Computed values

Within EAM (force field), beta-Cu3Ti (under uniaxial strain of -3% in the [010] direction) is found to have a lowest Γ-point phonon frequency excluding acoustic modes (imaginary reported as negative) of 72.26 1/cm.

Within hybrid DFT (HSE06), Rb2BrI (R-3m) is found to have a calculated VBM–CBM gap of 4.76 eV.

Within DFT-PBEsol, Ba2Er2O5 (C2/m) (+0.75% biaxial strain in the (010) plane) is found to have a largest O–ligand distance in the first coordination shell of 3.099 angstrom and a relative change in the (010) interplanar spacing of -0.839 %.

Within hybrid DFT (HSE06), AgAlS2 (P3m1, no. 156) ((11-20) biaxial strain, ε = -1.6%) is found to have a calculated VBM–CBM gap of 2.80 eV. In the lab, unstrained AgAlS2 (I-42d) shows a band gap of 3.13 eV (single crystal, room-temperature gap).

SnZn (Pm-3m, no. 221) was studied in hybrid DFT (HSE06), where its calculated VBM–CBM gap equals 0.00 eV.

Al4As3In2N3 (P3m1, no. 156) was studied in MACE-MPA-0 (machine-learned potential), where its lowest Γ-point phonon frequency excluding acoustic modes (imaginary reported as negative) equals 36.10 1/cm.

AgHf4Zn (P4/mmm, no. 123) was studied in MACE-MPA-0 (machine-learned potential), where its lowest Γ-point phonon frequency excluding acoustic modes (imaginary reported as negative) equals 58.84 1/cm.

Within rigid-ion Morse (force field), LiO6ScSn2 (R3, no. 146) (uniaxial [0001] strain of +2.4%, laterally clamped) is found to have a lowest Γ-point phonon frequency excluding acoustic modes (imaginary reported as negative) of 157.7 1/cm.